DFT results

Task: estimate the WC result for KSrI3 (potassium strontium iodide) in Cmcm, orthorhombic (at p = 8 GPa).
Answer: calculated VBM–CBM gap 3.2 eV

Q: What does PBEsol+D3(BJ) give for CuF3 in C2/m (-2.4% biaxial strain in the (001) plane)?
A: The calculated VBM–CBM gap is 0.7 eV.

Q: What does MVS give for HgN2 in C2/m?
A: The calculated VBM–CBM gap is 0.0 eV.

Task: estimate the QSGW result for ilmenite zinc tin trioxide.
Answer: calculated VBM–CBM gap 4.7 eV
As measured, it has a band gap of 3.7 eV (powder, optical absorption).